Computed values

FeCo2Ni2 in P4/n (2 + 2 superlattice) was studied in MACE-MPA-0 (machine-learned potential), where its GH equals 85.46 GPa, its VRH Young's modulus equals 222.4 GPa, its ν (Hill average) equals 0.301, its longitudinal sound velocity vl (polycrystalline) equals 5.891 km/s, its vt (polycrystal) equals 3.143 km/s and its θD^el equals 467.6 K.
Within HSE06, Pd6CuAuIn2 in C2 (1 + 1 superlattice) is found to have a formation enthalpy of -0.5 eV per atom.
Within HSEsol, CsKBa2Sb2 in P-6m2 (2 + 2 superlattice) is found to have a θD^el of 175.3 K.
rhombohedral BiCsS2 in R3m was studied in MN15-L, where its reciprocal of the direction-averaged inverse hole effective mass equals 1.647 m_0.
Within RPA@r2SCAN, cubic InCu3 in Pm-3m is found to have a formation enthalpy of 0.0 eV per atom.
Within PBEsol, cubic Co4ZrMg in F-43m is found to have a GH of 72.26 GPa, a VRH Young's modulus of 189.8 GPa, a C11 of 246.7 GPa, a C12 of 131.2 GPa, a C44 of 83.96 GPa and a ν (Hill average) of 0.314.
Within HSE06, CaSeO4 in I41/a is found to have a calculated band gap of 5.8 eV.
trigonal Cu2Na2BrClI2 in P3m1 (2 + 2 superlattice) was studied in r²SCAN, where its reciprocal of the direction-averaged inverse hole effective mass equals 0.757 m_0.
Within HISS+SOC, monoclinic AuSF in C2/m is found to have a calculated band gap of 0.0 eV.
orthorhombic GaAlFe6 in Pmmm (3 + 3 superlattice) was studied in PET-OMat-S (machine-learned potential), where its formation enthalpy equals -0.1 eV per atom.
Within HSE06, cubic AlNiCoTa in F-43m (1 + 1 superlattice) is found to have a calculated band gap of 0.0 eV.
Within HSE06, hexagonal AlScSb2 in P63mc is found to have a calculated band gap of 0.4 eV.
Within rSCAN, AlB2-type VB2 in P6/mmm is found to have a density of states within about 0.4 eV of the Fermi energy of 0.373 states/eV per atom.
Within r²SCAN, A15 Nb3Te is found to have a volume of 18 Å³ per atom.
tetragonal GaCuCoRu in P4mm was studied in PET-OMat-S (machine-learned potential), where its B0 equals 172 GPa.
Within PBEsol, ε-SnAg3 in Pmmn is found to have a volume of 18 Å³ per atom. When SnAg3 (Pmmn) is measured, the volume is 18.49 Å³/atom (diffraction).